DFT results

Formula & Symmetry & Functional & Static permittivity & observed \\
\hline
Dy3Ga5O12 & Ia-3d & PBEsol & 13 & static permittivity = 12.36 (two-terminal capacitance at 1 MHz) \\
perovskite KCoF$_3$ & - & r2SCAN+rVV10, with PBEsol+U's ε∞ & 7 & static permittivity = 7.04 (capacitance at 100 kHz) \\
bismuth zinc oxyborate & Pba2, no. 32 & HSE06+D3 & 19 & static permittivity = 18.3 (orthorhombic, single crystal, 298 K, component eps33, constant stress) \\
LiZnPO4 & Cc & PBE0 & 6 & - \\
BaZnP2O7 & P-1 & BLYP & 10 & - \\
double perovskite Ba$_2$GdNbO$_6$ & I4/m & PBE0 & 49 & static permittivity = 40 (Hakki-Coleman resonator) \\
Ca$_2$ZnSi$_2$O$_7$ & P-42$_1$m & BLYP & 14 & static permittivity = 11 (polycrystal, microwave measurement) \\
Sr(N3)2 & Fddd & r2SCANh & 6 & static permittivity = 8.3 \\
chalcopyrite CuGaS$_2$ & - & r2SCAN0 & 8 & static permittivity = 7.6 \\
InSb & - & HSE06 & 17 & static permittivity = 17.7 (zincblende, 300 K) \\
Ba3MgSb2O9 & P63/mmc & r2SCANh & 17 & static permittivity = 21.5 (ceramic, at 5.1 GHz) \\
rock-salt KBr & Fm-3m & PBE+D3 & 5 & static permittivity = 4.9 (B1, at 100 Hz to 10 GHz) \\